Be1 Te1 [F-43m] | MS2 | volume 22.2 Å³ per atom
demicheleite-(I) (BiSI) [Pnma] | DFT-r2SCAN | volume 32.8 Å³ per atom [experiment: volume = 29.62 Å³/atom (diffraction)]